DFT results

Nb2ReS4Se2 (P3m1)
functional: v2-sregTM
remark: doubtful
spin polarisation near the Fermi level: 5.15 %

SnZrS3Te (P3m1)
functional: hybrid DFT (HSE06)
remark: doubtful: it includes the strain energy of another functional's geometry
energy of formation: -0.92 eV/atom

LiZnGe (P63/mmc)
functional: PET-OMAD-S (machine-learned potential)
volume: 15.5 Å³/atom
measured: LiZnGe (P-6m2): volume = 16.49 Å³/atom (diffraction)

Cu3Ag2Sn (Amm2), +3.6% uniaxial strain along [100]
functional: DFT (PBEsol)
calculated band gap: 0.00 eV

Sc2Se3 (Pnma)
functional: rev-vdW-DF2
remark: doubtful: the gap is so narrow that the bands may be inverted
hole mass (harmonic mean over directions): 0.579 m_e

Cu3Au-type Pt3Sn
functional: DFT (r2SCAN)
reflectance at 589 nm: 62.47 %
refractive index at 589 nm: 4.826
extinction coefficient at 589 nm: 4.183
extinction coefficient at 193 nm: 2.077

pyrochlore La2Sn2O7, ε_[001] = -1%, uniaxial
functional: revTPSS
volume: 14.1 Å³/atom

CoC4N2H4I2 (Cmmm)
functional: rVV10
density: 3.624 g/cm³
mean distance to the nearest neighbour: 1.456 Å
lattice constant a: 6.778 Å
lattice constant b: 13.01 Å
lattice constant c: 4.081 Å
mean distance from the I site to its 2 nearest neighbours: 2.791 Å

Ti2PtNiSi2 (R3m)
functional: DFT (PBEsol)
bulk modulus: 174 GPa

FeInO4 (P21/c)
functional: DFT (r2SCAN)
calculated band gap: 0.00 eV

Y5Cu4Al (P4/mmm)
functional: hybrid DFT (HSE06)
energy of formation: -0.30 eV/atom

Ag2Bi2ZrO4Se2 (I4/mmm), +1.5% biaxial strain parallel to (001)
functional: mBJ
calculated smallest direct gap: 1.729 eV